{"formula": "ordered Mo0.25W0.75S2", "sg": "R3m", "case": "-2.25% biaxial strain parallel to (0001)", "xc": "PBE+D3(BJ)", "calculated Eg [eV]": 0.9, "expt.": "Mo0.25W0.75S2 (R3m): optical gap = 1.9 eV (nanostructure, 1 layer, 295 K, reflectance contrast)"}
{"formula": "Pb2ScBiO6", "sg": "P4/mmm", "case": "6 GPa", "xc": "WC", "remark": "doubtful: the result may owe much to the strain of another method's geometry", "calculated Eg [eV]": 0.2}
{"formula": "ordered PbSe0.5Te0.5", "sg": "P3m1", "case": "constrained to the Hg2SeTe lattice", "xc": "PBEsol0", "calculated Eg [eV]": 0.0, "expt.": "unstrained PbSe0.5Te0.5 (alloy, Fm-3m): band gap = 0.3 eV (300 K, optical gap)"}
{"formula": "SnSi5C6", "sg": "R3", "case": "-0.8% biaxial strain parallel to (0001)", "xc": "HSE06@PBE", "calculated Eg [eV]": 3.2}
{"formula": "WSSe", "sg": "R3m", "xc": "GW (G₀W₀@PBE)", "calculated Eg [eV]": 1.1, "expt.": "WSSe (R3m): optical gap = 1.84 eV (film, 1 layer, photoluminescence band centre)"}
{"formula": "Pb2GaSbO6", "sg": "P4/mmm", "case": "-2% biaxial strain parallel to (100)", "xc": "PBE0@PBE", "calculated Eg [eV]": 2.4}
{"formula": "SnSi4", "sg": "R3m", "case": "on the lattice of GeSi4", "xc": "PBE", "calculated Eg [eV]": 0.0}
{"formula": "RuCoAl2", "sg": "P4/mmm", "case": "9 GPa", "xc": "PBE", "calculated Eg [eV]": 0.0}